Crystal  Symmetry  Functional  Remark  Cell volume per atom [Å3/atom]  experiment
vacancy-ordered double perovskite Cs$_{2}$HfBr$_{6}$  -  HSE06 hybrid DFT  -  38.4  -
monoclinic InGaAl₆Sb₈  #8  BEEF-vdW  -  31.3  -
tetragonal SrHfO$_{3}$  P4/mbm  r2SCAN meta-GGA  -  13.6  -
orthorhombic MgHf$_{2}$O$_{5}$  Cmcm  MACE-MPA-0 (machine-learned potential)  -  13.6  -
monoclinic Na$_{2}$Cd$_{2}$PSb  Cm  PET-OMat-S (machine-learned potential)  -  25.7  -
rhombohedral PdCoNiRhO$_{6}$  R3  PET-OMat-S (machine-learned potential)  -  10.2  -
InGaAlP3  Cc  PET-OMat-S+D3(BJ) (machine-learned potential)  -  21.8  -
TiWGe2Si2  F222  HSE06 hybrid DFT  -  14.5  -
TaNbW2  P4mm  PET-OMat-S (machine-learned potential)  -  17.1  -
BaCu2InSe3S  Cm  N12  -  24.0  -
rhombohedral BaOsF$_{6}$  R-3  r2SCAN meta-GGA  -  14.3  -
monoclinic Al$_{5}$GaNP$_{3}$As$_{2}$  Pm  r2SCAN meta-GGA  -  19.2  -
Au2Ag  Pnma  DFT (PBEsol)  -  16.9  -
tetragonal K$_{2}$MgSnTe$_{4}$  I-42m  DFT-LDA  -  31.4  -
RhCo2Ir6  Immm  MACE-MPA-0 (machine-learned potential)  -  13.7  -
tetragonal HfCuGeSi  P4/nmm  r2SCAN meta-GGA  -  15.6  -
Ba2HfZrF12  C222  DFT (PBEsol)  -  14.8  -
tetragonal Sr$_{2}$NiO$_{3}$Cl  P4/nmm  r2SCAN meta-GGA  -  15.3  -
monoclinic Ba$_{2}$Mg$_{4}$Te$_{5}$S  C2  r2SCAN meta-GGA  -  31.6  -
L12 FePd$_{3}$  -  GAM  -  15.3  -
rhombohedral Ir$_{3}$RhCo$_{4}$  R3m  DFT (PBEsol)  -  12.5  -
tetragonal ScInBiO$_{2}$  I4mm  MACE-MPA-0 (machine-learned potential)  -  18.7  -
Ca2LaInSe2S2  P2/m  MACE-MPA-0+D3(BJ) (machine-learned potential)  -  26.1  -
monoclinic MnNiS$_{4}$  C2/m  rev-vdW-DF2  -  16.1  -
orthorhombic ZrNbFe$_{2}$P$_{2}$  Pmn2$_{1}$  WC  -  13.1  -
monoclinic Rb$_{2}$PbGe$_{2}$Se$_{4}$  C2/m  HSE06 hybrid DFT  -  30.4  -
Nb2VCr  C2  HSE06 hybrid DFT  -  15.1  -
hexagonal Sc$_{6}$RhAs$_{2}$  P-62m  SevenNet-0 (machine-learned potential)  -  20.0  -
trigonal Y$_{3}$PtZn$_{2}$  P-3m1  DFT (PBEsol)  -  21.2  -
orthorhombic AgZn$_{2}$GaO$_{4}$  Fmm2  DFT (PBEsol)  doubtful: it relaxed to a cell whose proportions differ from the given one's by over 8%  12.5  -
tetragonal Nb$_{3}$Mo$_{2}$Co  P4/mmm  HSE06 hybrid DFT  -  15.7  -
Au  R-3m  EAM (force field)  -  17.0  Au (Fm-3m): volume 16.96 Å³/atom (diffraction)